{"compound": "HfZr2Se6", "space_group": "I4/mmm, no. 139", "system": "at 6 GPa", "method": "GGA-PBEsol", "average volume per atom [Å3/atom]": 21.6}
{"compound": "CoSe", "space_group": "Cmcm", "system": "+2% biaxial strain in the (001) plane", "method": "GGA-PBE", "average volume per atom [Å3/atom]": 15.2, "expt.": "unstrained CoSe (P63/mmc): volume 15.12 Å³/atom (diffraction)"}
{"compound": "Cu7TlO4", "space_group": "P2/m, no. 10", "method": "r²SCAN", "average volume per atom [Å3/atom]": 14.5}
{"compound": "Hf3ZrO8", "space_group": "C2/m", "method": "GGA-PBE", "average volume per atom [Å3/atom]": 12.6}